## RuCuAl4 (P4/nmm), (100) surface, 4.1 Å film
GGA-PBE results
surface formation energy: 1.3 J/m^2

## HfSnS$_4$ (Pc), (010) surface plane, 18.9 Å film
AM05 results
electron affinity: 5.4 eV

## HfTi3Si8 (C2), Zn substituting for Si (next to 2 Hf, 6 Si and 4 Ti), 1 in 24
GGA-PBEsol results
a-axis length: 3.561 Å
b: 13.59 Å
length of lattice vector c: 7.178 Å
average distance from the dopant site to its 12 nearest neighbors: 2.769 Å
volume change per atom: 0.185 %

## YGaO$_3$ (R3c)
GGA-PBE results
speed of sound (longitudinal, polycrystalline): 6.044 km/s
v$_t$ (polycrystal): 3.287 km/s
θ$_D$^el: 480.5 K

## ZrO2 (Pca21), (100) surface, 10.5 Å film
GGA-PBEsol results
VBM depth below vacuum: 7.3 eV

## V$_{13}$Ni$_3$ (P4/mmm), neutral Ni vacancy ($\mathrm{Vac_{Ni}}$) (site 2 of 3), 32-atom cell
GGA-PBEsol results
average outward displacement of the defect's nearest neighbors: -0.125 Å
largest displacement magnitude among host-lattice atoms: 0.125 Å

## Li2O (Fm-3m), (110) surface, 11.5 Å film
HSE06@PBE results
calculated smallest valence-to-conduction band gap at the same k-point: 4.853 eV

## LaPdGa$_3$ (I$\bar{4}$m2), (100) surface plane, 6.3 Å film
DFT-LDA results
work function Φ: 3.9 eV

## Sc$_2$MgO$_4$ (Fd$\bar{3}$m), neutral Mg vacancy ($\mathrm{V_{Mg}}$), 28-atom cell, from the pure elements
AM05 results
remark: doubtful: it includes the strain energy of another functional's geometry
formation energy: 9.0 eV

## zinc indium sulfide (ZnIn$_2$S$_4$), Bi substitutional on Zn ($\mathrm{Bi_{Zn}}$) in a sheet, under +1.2% of biaxial strain in its plane, 1 in 4
PBE+D3 results
remark: doubtful
total spin magnetic moment of the cell: 0.000 μ_B
maximum local spin moment: 0.000 μ_B

## nickel oxide (NiO) (R$\bar{3}$m), neutral O interstitial ($\mathrm{O_{i}}$), 28-atom cell
GGA-PBEsol results
total spin magnetic moment of the cell: 0.002 μ_B
maximum local spin moment: 1.219 μ_B

## FeIr3 (Pm-3m), (111) surface, 4.3 Å film
GGA-PBE results
remark: doubtful
near-Fermi-level density of states (DOS, window half-width ≈ 0.2 eV): 1.981 states/eV per atom

## thortveitite-type indium germanate
GGA-PBE results
V/N: 14 Å³/atom
experiment: volume 12.54 Å³/atom (diffraction)

## Na$_2$LiN$_3$O$_6$ (Imm2), (010) surface plane, 15.4 Å film
r2SCAN+rVV10 results
VBM depth below vacuum: 5.3 eV

## TiNbO$_4$ (I$\bar{4}$m2), (100) surface plane, 5.9 Å film
r2SCAN meta-GGA results
net spin moment: 0.1 μB per atom

## WMoGe$_2$Si$_2$ (C2/m), (110) surface plane, 9.1 Å film
GGA-PBE results
average distance from each atom to its closest neighbor: 2.593 Å
z$_{max}$ − z$_{min}$ of the slab's atomic positions: 8.131 Å
smallest interatomic separation: 2.535 Å

## Ga3Al2P3As2 (R3m), (11-20) surface, 3.9 Å film
DFT-LDA results
average distance from each atom to its closest neighbor: 2.304 Å
z$_{max}$ − z$_{min}$ of the slab's atomic positions: 2.612 Å
smallest interatomic separation: 2.263 Å

## titanium dioxide (TiO$_2$), (100)-cut slab, about 14 Å thick, with Se for the outermost O
GGA-PBEsol results
near-Fermi-level density of states (DOS, window half-width ≈ 0.2 eV): 0.314 states/eV per atom

## KYCdN$_2$ (P$\bar{4}$m2)
MACE-MPA-0 (machine-learned potential) results
Voigt–Reuss–Hill shear modulus: 19.78 GPa
polycrystalline Young's modulus (Hill): 51.68 GPa
c$_{11}$: 97.22 GPa
c$_{12}$: 54.68 GPa
c$_{13}$: 11.21 GPa
c$_{33}$: 71.45 GPa

## InGa$_5$Te$_6$ (Cm), freestanding sheet, 1 layer
r2SCAN+D3(BJ) results
VBM depth below vacuum: 5.5 eV

## InGa$_2$AlSb$_4$ (R3m), (11$\bar{2}$0) surface plane, 11.0 Å film
GGA-PBE results
electron affinity: 4.0 eV

## AgCuIn$_4$ (I422), Pt substitutional on Ag ($\mathrm{Pt_{Ag}}$), 1 in 4
GGA-PBEsol results
a-axis length: 6.709 Å
length of lattice vector c: 5.392 Å
average distance from the dopant site to its 10 nearest neighbors: 2.795 Å
volume change per atom: -1.222 %

## YF3 (Pm-3m), Hf substituting for Y, 1 in 8
GGA-PBE results
remark: doubtful: the moment doesn't fit the electron count, so bands are partly filled on this k-mesh
total spin magnetic moment of the cell: 0.875 μ_B
maximum local spin moment: 0.512 μ_B

## BaSrZrSnO$_6$ (F$\bar{4}$3m)
r2SCAN meta-GGA results
calculated band gap E$_g$: 5.0 eV

## La8O4Se3S5 (P1)
GGA-PBEsol results
enthalpy of formation: -2.7 eV per atom

## ZrPtS$_2$Te$_2$ (Pm), freestanding sheet, 1 layer
GGA-PBE results
remark: doubtful
work function Φ: 4.3 eV

## zinc-blende SiGe (F$\bar{4}$3m), (110) surface plane, 9.8 Å film, hydrogen-capped
GGA-PBEsol results
nucleus-to-nucleus film thickness excluding hydrogen atoms: 7.801 Å
smallest separation between two non-hydrogen atoms: 2.390 Å

## sodium triselenide (Na$_2$Se$_3$) (Cmc2$_1$), (110) surface plane, 11.6 Å film
GGA-PBEsol results
electron affinity: 3.9 eV

## Mg$_2$SnZnO$_4$ (P4/mmm)
r2SCAN meta-GGA results
enthalpy of formation: -1.8 eV per atom

## willemite-II Si3N4 (I-43d), S substituting for N, 1 in 16
r2SCAN+rVV10 results
calculated widest DOS gap near the Fermi level E$_F$: 3.479 eV
calculated highest occupied to lowest unoccupied eigenvalue gap: 0.000 eV
experiment: undoped Si3N4 (amorphous): band gap 5.0 eV (approximate value)

## hexagonal diamond tin (P6$_3$/mmc)
GGA-PBEsol results
near-Fermi-level density of states (DOS, window half-width ≈ 0.4 eV): 0.104 states/eV per atom

## MoSSe (P3m1), neutral S vacancy (site 2 of 4), 36-atom cell
PBE+D3(BJ) results
calculated widest DOS gap near the Fermi level E$_F$: 0.233 eV
calculated highest occupied to lowest unoccupied eigenvalue gap: 0.000 eV
experiment: MoSSe (P3m1): optical gap 1.68 eV (film, 1 layer, photoluminescence)